Simulation summary

Task: estimate the PBEsol+D3(BJ) result for ZnK2MgH6 in Fm-3m, cubic.
Answer: atomic volume 11.1 Å³ per atom

Task: estimate the MACE-MPA-0 (machine-learned potential) result for CdSr2O3 in Immm, orthorhombic.
Answer: atomic volume 16.1 Å³ per atom

Task: estimate the PBEsol+D3(BJ) result for AlGaHgS3Se in P1, triclinic.
Answer: atomic volume 21.8 Å³ per atom

Task: estimate the PET-OMat-S (machine-learned potential) result for SnSi3 in P-3m1 (at 3 GPa).
Answer: atomic volume 23.0 Å³ per atom

Q: What does DFT (r2SCAN) give for PtZnTiMg in F-43m, cubic?
A: The atomic volume is 15.5 Å³ per atom.

Task: estimate the DFT (r2SCAN) result for Si2CGe in Pmm2 (-1.5% uniaxial strain along [010]).
Answer: atomic volume 15.4 Å³ per atom

Q: What does DFT (r2SCAN) give for Al2Ag2STeSe2 in C2, monoclinic?
A: The atomic volume is 25.1 Å³ per atom.

As measured, YPd2Sn (Fm-3m) has a volume of 18.96 Å³/atom (diffraction).
Task: estimate the hybrid DFT (HSE06) result for YPd2Sn in Fm-3m.
Answer: atomic volume 19.2 Å³ per atom

Q: What does DFT (LDA) give for Ga2In2Se3Te in Cm, monoclinic?
A: The atomic volume is 27.3 Å³ per atom.

Q: What does r²SCAN-L give for TiCuGe in P-62m?
A: The atomic volume is 14.5 Å³ per atom.

Q: What does HSE12s give for LaPtP in I41md?
A: The atomic volume is 21.0 Å³ per atom.

In the lab, SnKAs (P63mc) shows a volume of 31.13 Å³/atom (diffraction).
Task: estimate the DFT (LDA) result for SnKAs in P3m1, trigonal.
Answer: atomic volume 29.5 Å³ per atom

Q: What does SG4 give for AgRbSe in P4/nmm, tetragonal?
A: The atomic volume is 27.2 Å³ per atom.

Task: estimate the DFT-PBEsol result for VNa3S3Se in R3m, rhombohedral.
Answer: atomic volume 40.0 Å³ per atom

Task: estimate the DFT (LDA) result for Hg3S2Se in Immm, orthorhombic.
Answer: atomic volume 20.7 Å³ per atom

Task: estimate the revTPSS result for Ta2N in P63/mmc.
Answer: atomic volume 13.3 Å³ per atom

Q: What does HSE06+D3 give for ordered Sr0.5Ca0.5I2 in P2/m, monoclinic ((100) biaxial strain, ε = -2%)?
A: The atomic volume is 43.7 Å³ per atom.

Q: What does rVV10 give for AuGeSeS2 in C2/m, monoclinic?
A: The atomic volume is 23.9 Å³ per atom.

Task: estimate the MACE-MPA-0 (machine-learned potential) result for TiSi2C3 in P3m1 (at 20 GPa).
Answer: atomic volume 10.4 Å³ per atom

Q: What does PET-MAD-S 1.6 (machine-learned potential) give for TaTiGe2As2 in P4mm, tetragonal?
A: The atomic volume is 16.8 Å³ per atom.

Task: estimate the r²SCAN+rVV10 result for tin(II) bromide in C2/m, monoclinic (+1.5% axial strain in the [100] direction).
Answer: atomic volume 31.3 Å³ per atom

Q: What does GFN1-xTB (tight binding) give for SnGeSi4 in I-4m2?
A: The atomic volume is 23.8 Å³ per atom.

Q: What does DFT-PBEsol give for IrMo7 in I4/mmm, tetragonal?
A: The atomic volume is 15.2 Å³ per atom.

Q: What does r²SCAN+rVV10 give for WSn2S2Se4 in P3m1?
A: The atomic volume is 23.4 Å³ per atom.